In experiments on WS2 (P63/mmc), the highest zone-centre phonon is 438 cm⁻¹ (at 300 K, by infrared reflectance, on a pressed pellet). According to PBE+D3(BJ), hexagonal tungsten disulfide (WS2) (P63/mmc) ((0001) biaxial strain, ε = +2.4%) (remark: without LO-TO splitting) has a top optical phonon of 427 cm-1. At the TPSS level, orthorhombic Ti3VO8 (Cmmm) shows a largest spin moment on one atom of 0.877 μB. At the GGA-PBEsol level, an ultrathin sheet of ordered In0.75Ga0.25Te0.5Se0.5 (uniaxial ΔL/L0 = +2% along the in-plane direction orthogonal to a shortest lattice vector) shows a lattice constant a of 4.051 Å, a lattice constant b of 7.172 Å, a mean distance to the nearest neighbour of 2.640 Å, a height between the outermost atoms of 5.582 Å, a shortest distance from Te to its first shell of neighbours of 2.685 Å and a longest distance from Te to its first shell of neighbours of 2.832 Å. At the PBE+U level, Rb3Fe2F7 (I4/mmm) shows an energy of formation of -2.83 eV/atom. At the GGA-PBE level, GeTaCSn (Pmm2) shows a density of 8.002 g/cm³, a mean distance to the nearest neighbour of 2.256 Å, a lattice constant a of 3.307 Å, a lattice constant b of 3.742 Å, a lattice constant c of 6.444 Å and a mean distance from the Ta site to its 2 nearest neighbours of 2.080 Å. At the LDA level, tetragonal ordered Cd0.5Hg0.5Se (P-4m2) shows a density of 7.110 g/cm³, a mean distance to the nearest neighbour of 2.607 Å, a lattice constant a of 4.272 Å, a lattice constant c of 6.026 Å and a mean distance from the Se site to its 4 nearest neighbours of 2.614 Å. At the MACE-MPA-0 (machine-learned potential) level, trigonal lutetium scandate (LuScO3) (P3m1) (remark: without LO-TO splitting) shows a top optical phonon of 519 cm-1. According to GGA-PBEsol, trigonal Al2GeGa5 (P3m1) has a computed band gap of 0.00 eV. According to PET-OMat-S (machine-learned potential), monoclinic ordered SnGe0.5Si1.5N4 (Pm) (remark: without LO-TO splitting) has a top optical phonon of 955 cm-1. According to GGA-PBEsol, rhombohedral Co3Mn2S2 (R-3m) (biaxially strained by -4.5% in the (0001) plane, cell otherwise fixed) has a net moment of 1.00 μB/atom. At the rev-vdW-DF2 level, rhombohedral ordered PbSi1.5Ge0.5C2 (R3m) shows a density of states within about 0.2 eV of the Fermi level of 0.186 states/eV per atom. According to GGA-PBEsol, orthorhombic Fe3Co4Pt (Cmmm) (uniaxial strain ∥ [001]: -1.2%) has a volume of 11.6 Å³/atom.